Q: What does r²SCAN give for the (100) surface plane of ZnNiRhTa (space group I-4m2) (5.8 Å film)?
A: The computed VBM–CBM gap is 0.00 eV.

In experiments on SiSbTe3 (R-3), the band gap is 0.6 eV (powder, optical absorption edge).
Task: estimate the LDA result for SiSbTe3 (space group R-3).
Answer: computed VBM–CBM gap 0.43 eV

Task: estimate the mTASK result for a (001)-oriented film of VInO4 (about 7 Å thick).
Answer: computed VBM–CBM gap 2.38 eV

Q: What does N12-SX give for the (10-10) surface plane of CoAgRb2Cl6 (space group P-3m1) (5.9 Å film)?
A: The computed VBM–CBM gap is 2.63 eV.

Q: What does rVV10 give for a free-standing 2D crystal of Sb6SeTe8 (space group C2/m) (1 layer)?
A: The computed VBM–CBM gap is 0.61 eV.

Q: What does vdW-DF3-opt1 give for Pd3Ag4 (space group Immm)?
A: The computed VBM–CBM gap is 0.00 eV.

Task: estimate the HSE result for the (100) surface of SrSnS2 (space group P21/m) (12.6 Å film).
Answer: computed VBM–CBM gap 1.66 eV

Q: What does HSE give for MoNb2TaAs4 (space group P1)?
A: The computed VBM–CBM gap is 0.00 eV.